Crystal	Symmetry	System	observed	Method	Remark	Result
tetragonal WSi2	I4/mmm	(001) surface, 15.6 Å film	-	DFT (PBEsol)	-	⟨dNN⟩ 2.569 Å; vertical distance between the film's topmost and bottommost nuclei 14.21 Å; shortest interatomic distance 2.533 Å
Ga3In3As5P	Cm, No. 8	-	-	MACE-MPA-0 (machine-learned potential)	-	compression modulus 56 GPa
HfBaN2	R3m, No. 160	-	HfBaN2 (P4/nmm): smallest direct gap = 2.18 eV (298 K, diffuse reflectance)	HSE06 hybrid DFT	-	calculated lowest direct bandgap 3.276 eV
MoW3Se4Te2S2	Pm, No. 6	-	-	PBE+D3(BJ)	-	me* 0.55 m₀
Li3Na3Cl4I2	P2/m, No. 10	-	-	DFT (PBEsol)	-	shortest interatomic distance 2.609 Å
L12 Pt3Mn	-	neutral manganese vacancy, in the manganese-rich limit, using a cell of 32 atoms	-	DFT (PBE)	-	defect formation energy 2.1 eV
SnSi11	P3m1, No. 156	-	-	r2SCAN meta-GGA	-	lattice parameter along the a axis 3.913 Å; length of lattice vector c 19.19 Å
BiTa2Ge2Sb	P4mm	-	-	DFT (PBEsol)	-	electronic DOS in a window of about ±0.4 eV centered on the Fermi energy 0.301 states/eV per atom
tetragonal WNiSr2O6	-	(100) surface plane, film thickness 11.2 Å	-	r2SCAN+rVV10	not the ground state; doubtful: it includes the strain energy of another functional's geometry	surface energy γ 1.6 J m⁻²
ScInN2	R-3m	-	-	DFT (PBE)	-	calculated lowest direct bandgap 1.393 eV
TiSi4C5	R3m, No. 160	-	-	PET-OMat-S+D3(BJ) (machine-learned potential)	-	V/N 11 Å3/atom
Ag3Ni	Pm-3m, No. 221	-	-	PET-OMat-S (machine-learned potential)	-	V/N 16 Å3/atom
Ni3Co3Pd2Fe	P31m, No. 157	-	-	EAM (force field)	-	Voigt–Reuss–Hill shear modulus 54.84 GPa; E_Hill 147.4 GPa; maximum phonon frequency at Γ (simulation cell) 264.4 1/cm; alloy formation enthalpy from the P3m1 parent compounds FeCoNi and PdCoNi -13.83 meV atom⁻¹
PtSnS4	C2/m, No. 12	-	-	PBE+D3(BJ)	-	V/N 20 Å3/atom
alpha-KHF2	I4/mcm, No. 140	-	-	DFT-LDA	-	calculated lowest direct bandgap 7.326 eV
ZrHf3S5Se3	Pm, No. 6	2D sheet, 2 monolayers	-	rev-vdW-DF2	-	hole effective mass mh* harmonically averaged over directions 0.204 m₀
Chevrel-phase Mo6BaS8	-	neutral sulfur vacancy (4-fold site), calculated in a cell of 30 atoms	-	DFT (PBEsol)	-	electronic DOS in a window of about ±0.4 eV centered on the Fermi energy 0.536 states/eV per atom
Sn2TiZrBa4O12	I4/mmm, No. 139	-	-	DFT (PBE)	doubtful: it includes the strain energy of another functional's geometry	alloy formation enthalpy from the P4/mmm parent compounds Ba2TiSnO6 and Ba2ZrSnO6 -1.012 meV atom⁻¹
WGe2	I4/mmm, No. 139	(001) surface plane, film thickness 16.4 Å	-	PET-OMat-S (machine-learned potential)	-	surface energy γ 1.3 J m⁻²
ZnGeN2	R3m, No. 160	substitutional silver on the zinc site, substitution level 1/7	-	DFT (PBE)	-	lattice parameter along the a axis 3.228 Å; length of lattice vector c 16.20 Å; mean distance between the dopant and its 4 nearest neighbours 2.191 Å; per-atom volume change ΔV/V0 1.726 %
NiRb2F6	Fm-3m, No. 225	(110) surface plane, film thickness 11.9 Å	-	PET-OMAD-S (machine-learned potential)	-	surface energy γ 0.2 J m⁻²
γ-CuTi	-	(100) surface plane, film thickness 9.4 Å	-	DFT (PBE)	-	surface energy γ 2.0 J m⁻²
cubic LuH2	-	neutral native lutetium interstitial, in the lutetium-rich limit, using a cell of 24 atoms	-	PET-OMat-S (machine-learned potential)	-	defect formation energy 6.0 eV
rock-salt RbBr	Fm-3m	(110) surface, 14.5 Å film	-	DFT-LDA	-	surface energy γ 0.3 J m⁻²
CrCuAsBr	R3m, No. 160	(11-20) surface plane, film thickness 5.6 Å	-	DFT (PBE)	-	valence band maximum below the vacuum level 4.0 eV
Al2Mg3N4	C2/c, No. 15	-	-	r2SCAN meta-GGA	-	avg. distance from Mg to its 6 NNs 2.283 Å
ZrO2	Pnma, No. 62	(010) surface plane, film thickness 5.1 Å	bulk ZrO2 (monoclinic, P21/c): smallest direct gap = 5.3 eV (electron energy loss spectroscopy)	PBE0@PBE	-	calculated lowest direct bandgap 5.990 eV
In2FeO4	Fd-3m, No. 227	-	-	DFT (PBE)	-	calculated band gap 0.0 eV
Hf2SiGeO8	P-4m2, No. 115	-	-	r2SCAN0	doubtful: it includes the strain energy of another functional's geometry	alloy formation enthalpy from the F-43m parent compounds HfSiO4 and HfGeO4 1.975 meV atom⁻¹
Ti6ZrHfN8	Amm2, No. 38	-	-	DFT (PBE)	-	calculated band gap 0.0 eV
SnGeSb4Te8	R-3m, No. 166	-	-	rev-vdW-DF2	-	lattice parameter along the a axis 4.326 Å; length of lattice vector c 82.57 Å
NbSSe	P63mc, No. 186	2D sheet, 2 monolayers	-	DFT-LDA	-	electronic DOS in a window of about ±0.2 eV centered on the Fermi energy 0.908 states/eV per atom